With DFT (r2SCAN), we obtain for Mg<sub>2</sub>BeN<sub>2</sub> (space group I4/mmm, no. 139) a softest optical mode frequency at q = 0 (negative if unstable) of 254.7 cm^-1, an average lattice thermal conductivity at 300 K of 22.54 W/m·K, a basal-plane (⊥ c) lattice thermal conductivity at T = 300 K of 23.92 W/m·K, a κ<sub>L</sub> along the c axis at 300 K of 19.77 W/m·K and a directionally averaged lattice thermal conductivity at 300 K without isotope scattering of 23.91 W/m·K. Calculations on ordered MgBr<sub>0.5</sub>I<sub>1.5</sub> (space group Pm, no. 6) (uniaxial strain ε = -3% along [010]) with r2SCAN+D3(BJ) yield a softest optical mode frequency at q = 0 (negative if unstable) of 66.77 cm^-1. Calculations on NaRhS<sub>2</sub> (space group P-3m1, no. 164) (uniaxial strain ε = +1% along [11-20]) with DFT (r2SCAN) yield a softest optical mode frequency at q = 0 (negative if unstable) of 130.2 cm^-1, a one-third of the trace of the high-frequency dielectric tensor of 9.604 and a polarization-averaged long-wavelength refractive index of 3.099. With SevenNet-l3i5 (machine-learned potential), we obtain for BN (space group F-43m, no. 216) (under +2.25% shear between [110] and [001]) a softest optical mode frequency at q = 0 (negative if unstable) of 778.4 cm^-1. Calculations on VMnAl<sub>2</sub> (space group F-43m, no. 216) (uniaxial strain ε = -3% along [110]) with DFT (PBEsol) yield a softest optical mode frequency at q = 0 (negative if unstable) of 205.6 cm^-1. Calculations on KIF<sub>6</sub> (space group R-3, no. 148) with DFT (r2SCAN) yield a softest optical mode frequency at q = 0 (negative if unstable) of -97.81 cm^-1, a one-third of the trace of the high-frequency dielectric tensor of 2.387, a polarization-averaged long-wavelength refractive index of 1.545 and an extraordinary minus ordinary refractive index of 0.032. Calculations on Sc<sub>3</sub>As<sub>2</sub> (space group R-3m, no. 166) with PET-OMat-S (machine-learned potential) yield a softest optical mode frequency at q = 0 (negative if unstable) of 95.78 cm^-1. Calculations on MgCdSn2Sb4 (space group I-4) with DFT (r2SCAN) yield a softest optical mode frequency at q = 0 (negative if unstable) of 40.10 cm^-1. Calculations on PbMn<sub>2</sub>O<sub>6</sub> (space group P-31m, no. 162) with SevenNet-l3i5 (machine-learned potential) (remark: not the ground state) yield a softest optical mode frequency at q = 0 (negative if unstable) of 127.7 cm^-1. With DFT (r2SCAN), we obtain for defect chalcopyrite CdIn<sub>2</sub>Te<sub>4</sub> (space group I-4, no. 82) (at 3 GPa) a softest optical mode frequency at q = 0 (negative if unstable) of 44.97 cm^-1, an average lattice thermal conductivity at 300 K of 2.728 W/m·K, a basal-plane (⊥ c) lattice thermal conductivity at T = 300 K of 2.751 W/m·K, a κ<sub>L</sub> along the c axis at 300 K of 2.683 W/m·K and a directionally averaged lattice thermal conductivity at 300 K without isotope scattering of 2.762 W/m·K. Measurements on CdIn2Te4 (I-4) at ambient pressure find a thermal conductivity of 1.2 W/(m K) (300 K). With hybrid DFT (HSE06), we obtain for YScAl2N4 (space group P4/mmm) a softest optical mode frequency at q = 0 (negative if unstable) of -229.1 cm^-1. With EAM (force field), we obtain for TaMoCo6 (space group P4/mmm) a softest optical mode frequency at q = 0 (negative if unstable) of 120.9 cm^-1. Calculations on TaVPt2Al2 (space group P-4m2) with vdW-DF3-opt2 yield a softest optical mode frequency at q = 0 (negative if unstable) of 111.1 cm^-1. With DFT (r2SCAN), we obtain for magnesium lanthanum thallium nitride (MgLa2TlN) (space group P4/mmm) a softest optical mode frequency at q = 0 (negative if unstable) of 47.47 cm^-1. Calculations on Hf3SiC (space group Cmcm) with MACE-MPA-0 (machine-learned potential) yield a softest optical mode frequency at q = 0 (negative if unstable) of 83.61 cm^-1. With PET-OMAD-S (machine-learned potential), we obtain for LuIn<sub>2</sub>Al (space group P4/mmm, no. 123) a softest optical mode frequency at q = 0 (negative if unstable) of 82.82 cm^-1.